Task: estimate the r²SCAN+rVV10 result for BaPtS3 in P6_3/mmc, no. 194.
Answer: formation energy -1.2 eV per atom

Task: estimate the r²SCAN+rVV10 result for Rb2(N3)I in P4/mbm, no. 127.
Answer: formation energy -0.7 eV per atom

Q: What does r2SCAN give for spinel tricobalt tetraselenide in Fd-3m, no. 227?
A: The formation energy is -0.3 eV per atom.
In experiments on Co0.75Se (alloy, γ), the formation enthalpy is -71.4 kJ/mol (873 K result recalculated to 298 K with estimated heat capacity, isopiestic vapour pressure).

Q: What does r2SCAN give for CeAl2 in Fd-3m?
A: The formation energy is -0.5 eV per atom.
As measured, it has a formation enthalpy of -175.73 kJ/mol (298 K).

Q: What does r2SCAN give for NaFe2AsN in Cmcm, no. 63?
A: The formation energy is -0.2 eV per atom.

Task: estimate the r2SCAN result for molybdenum tribromide (MoBr3) in R-3, no. 148.
Answer: formation energy -0.8 eV per atom
Measurements on MoBr3 (phase not stated) find a formation enthalpy of -284 kJ/mol (298 K).

Q: What does PBE give for copper thiochromite (CuCr2S4) in Pnnm, no. 58?
A: The formation energy is -0.5 eV per atom.

Task: estimate the r2SCAN result for BaCdSb in C2/m.
Answer: formation energy -0.9 eV per atom

Task: estimate the r2SCAN result for Tl2Ca2O5 in Cmc2_1, no. 36.
Answer: formation energy -1.9 eV per atom

Task: estimate the r2SCAN result for LiBeAlF6 in P312, no. 149.
Answer: formation energy -3.4 eV per atom

Task: estimate the r2SCAN result for Li2GeAs in P-3m1, no. 164.
Answer: formation energy -0.5 eV per atom

Task: estimate the r²SCAN+rVV10 result for TmAgTe2 in P3m1, no. 156.
Answer: formation energy -1.0 eV per atom

Task: estimate the r2SCAN result for SiAs2O5 in I-4, no. 82.
Answer: formation energy -1.8 eV per atom

Q: What does r²SCAN+rVV10 give for PCl4 in Cm?
A: The formation energy is -0.8 eV per atom.

Q: What does r²SCAN+U give for KDy2NiO5 in Immm, no. 71?
A: The formation energy is -2.8 eV per atom.

Q: What does r²SCANh give for manganese chromate (MnCrO4) in I4_1/a, no. 88?
A: The formation energy is -2.0 eV per atom.

Task: estimate the r2SCAN result for RbCaCl3 in Cmcm.
Answer: formation energy -2.6 eV per atom

Task: estimate the r²SCAN+rVV10 result for Zn2SiS4 in I-42m, no. 121.
Answer: formation energy -0.9 eV per atom

Task: estimate the HSE06+D3 result for SnP2Se3S3 in R3, no. 146.
Answer: formation energy -0.3 eV per atom

Q: What does r²SCAN+rVV10 give for SrPd2Zn2 in I4/mmm?
A: The formation energy is -0.6 eV per atom.

Q: What does r2SCAN give for TiNi3-type ThPd3 in P63/mmc?
A: The formation energy is -0.9 eV per atom.
In experiments on it, the formation enthalpy is -0.8924 eV/atom (high-temperature direct synthesis calorimetry).

Q: What does r2SCAN give for ScVC2 in R-3m, no. 166?
A: The formation energy is -0.6 eV per atom.

Task: estimate the r2SCAN result for BaAgP7 in P-1, no. 2.
Answer: formation energy -0.3 eV per atom

Q: What does r2SCAN give for MgMn3CoNi3 in R-3m, no. 166?
A: The formation energy is -0.2 eV per atom.

Q: What does r2SCAN give for SrRh2H7 in I4/mmm, no. 139 (treated as non-magnetic)?
A: The formation energy is -0.2 eV per atom.

Task: estimate the r²SCANh result for Li3O(N3) in R3m.
Answer: formation energy -0.9 eV per atom

Task: estimate the r²SCAN+rVV10 result for K2SrMgBi2 in Pmc2_1, no. 26.
Answer: formation energy -0.8 eV per atom

Q: What does PBE give for brownmillerite dicalcium aluminate?
A: The formation energy is -3.0 eV per atom.
In experiments on Ca2Al2O5 (phase not stated), the formation enthalpy is -704 kcal/mol (298 K).

Task: estimate the r2SCAN result for YMn4Th3N8 in P4/mmm, no. 123.
Answer: formation energy -1.4 eV per atom

Task: estimate the r2SCAN result for Ba3FeIrO7 in I4mm.
Answer: formation energy -2.2 eV per atom

Task: estimate the r²SCAN+rVV10 result for K2CrBr4 in P-1, no. 2.
Answer: formation energy -1.5 eV per atom

Q: What does r²SCAN+rVV10 give for Cs4Cr6S7 in Amm2, no. 38?
A: The formation energy is -1.0 eV per atom.